Simulation summary

Mn₂FeCoPt₂Ni₂ [P4mm], 1/1 SL / r2SCAN+rVV10 / theoretical E_gap 0.00 eV
Al₃Ga₃P₂As₄ [P4̄m2], 1/1 SL / HSE06@PBE / theoretical E_gap 1.87 eV
In₂NAs [P3m1] / LAK / theoretical E_gap 0.00 eV
HfSSe, isolated sheet / PBE+D3(BJ) / theoretical E_gap 0.73 eV
tungsten disulfide (WS₂), isolated sheet, bilayer, parallel stacking, S over W / HSEsol / theoretical E_gap 1.93 eV
ordered Si₀.₇₅Sn₀.₂₅ [P3m1] / HSE / theoretical E_gap 0.46 eV
BiOCl [P4/nmm] / HSE06@PBE / theoretical E_gap 3.63 eV; vs experiment: band gap 3.4 eV (optical gap)
SbNbC₂, isolated sheet / HSE03 / theoretical E_gap 1.02 eV